Formula; Symmetry; Case; Theory; Remark; Result; experimental value
monoclinic Sr3WS6; C2/m, #12; -; HSE; -; electron band mass 0.48 m_0; -
Fe2P-type Pd2Si; -; -0.75% uniaxial deformation along [11-20]; r²SCAN; -; "cell length a 6.471 Å; c-axis length 3.516 Å; calculated density 9.460 g cm⁻³; ⟨d_NN⟩ 2.454 Å; minimum distance from Pd to its nearest neighbors 2.400 Å; largest Pd–ligand distance in the first coordination shell 2.852 Å"; "unstrained Pd2Si (Fe2P type (C22), P-62m): a = 6.496 Å (Pd-rich limit); unstrained Pd2Si (P-62m): density = 9.6 g/cm³"
BaAu2; P6/mmm; -; MACE-MPA-0 (machine-learned potential); -; V/N 29.6 Å³/atom; volume = 27.44 Å³/atom (diffraction)
SrCu6F8; R-3; +0.75% biaxial strain in the (0001) plane; GGA-PBEsol; -; "total energy per atom referenced to zero strain 0.135 meV atom⁻¹; mean in-plane stress σ_∥ (positive = tensile) 0.516 GPa"; -
ZnSnP14; Pnma; -3% uniaxial strain along [010]; WC; doubtful: the k-points may have missed a band edge, or a crossing of bands; computed electronic band gap 0.78 eV; unstrained ZnSnP14 (Pnma): band gap = 1.6 eV
monoclinic In8Ge3; C2/m, #12; (001) biaxial strain, ε = +3.6%; vdW-DF-C09; doubtful; density of electronic states g(E) within roughly 0.4 eV on either side of the Fermi level 0.447 states/eV per atom; -
tetragonal Pb3GeSe4; I4/mmm, #139; -; GGA-PBEsol; -; formation energy per atom -0.42 eV per atom; -
C21H12OTe2; P2/c; -; r2SCAN+D3(BJ); -; electron band mass 2.02 m_0; -